crystal, symmetry, system, functional, remark, mean atomic volume [A^3/atom], experiment
YAlTe2, #6, -, r2SCAN, doubtful: this method may have relaxed the cell to another structure than the given one, 27, -
NbAu3, #123, -, PBEsol, -, 17, -
LaZn3Si, Fmm2, -, SevenNet-0 (machine-learned potential), -, 19, -
SrIr3Ga2, P6/mmm, -, LDA, -, 17, -
Ru2Ni4AlGe5, I4/mmm, -, r2SCAN, -, 13, -
BaS2, I4/mcm, -, LDA, -, 26, BaS2 (C2/c): volume 29.04 Å³/atom (diffraction)
Nb4Mo3Ni, #47, -, HSE06, -, 16, -
Ga3B4P7, #119, -2% biaxial strain in the (100) plane, r2SCAN, -, 15, -
scheelite-type scandium vanadate, #88, -, HSE06, -, 10, ScVO4 (I41/amd): volume 11.72 Å³/atom (diffraction)
Ni5SiAs, #123, -0.5% uniaxial strain along [001], HSE06, -, 11, -
Be6S5O, #157, -, r2SCAN, -, 13, -
InRh2Si, #123, -, MACE-MPA-0 (machine-learned potential), -, 15, -
TaNbPt2Pd8, C2/m, -, MACE-MPA-0 (machine-learned potential), -, 16, -
In2PBi, R3m, -, PBEsol, -, 31, -
Lu6CoO12, #148, -, PBEsol, -, 12, -
InCu3O2, #3, -, PBEsol, -, 15, -